Q: What does HSE06 give for MoSnS2Te2 (C2) (remark: doubtful)?
A: The electron band mass is 0.48 m₀.

Task: estimate the HSE06 result for base-centered orthorhombic (BCO) NiTi.
Answer: average volume per atom 13.4 Å³/atom
When NiTi (P21/m) is measured, the volume is 13.70 Å³/atom (diffraction).

Task: estimate the r2SCAN+rVV10 result for Hf$_{3}$Ru$_{2}$Cu (No. 123).
Answer: enthalpy of formation -0.60 eV/atom

Task: estimate the PET-OMat-S (machine-learned potential) result for MgCdSe2 (Cm).
Answer: average volume per atom 28.4 Å³/atom

Task: estimate the r²SCAN result for NiAuBi$_{3}$ (No. 11) (+2.25% shear deformation between [010] and [001]).
Answer: frequency of the lowest Γ-point optical mode (negative values denote imaginary frequencies) 25.74 cm^-1

Q: What does PET-MAD-S 1.6 (machine-learned potential) give for FrPtF$_{6}$ (No. 166) ((0001) in-plane biaxial strain of +2%, no out-of-plane cell relaxation) (remark: doubtful: it relaxed to a cell whose proportions differ from the given one's by over 8%)?
A: The strain energy E$_{s}$ is 2.157 meV per atom and the mean in-plane stress (negative in compression) is 0.884 GPa.

Q: What does PBEsol give for ZnAl2GeN4 (I-42m) (remark: without LO-TO splitting)?
A: The top zone-centre optical mode is 727 cm^-1.

Task: estimate the HSE06 result for CaB$_{2}$GeO$_{6}$ (No. 148) (remark: without LO-TO splitting).
Answer: top zone-centre optical mode 1267 cm^-1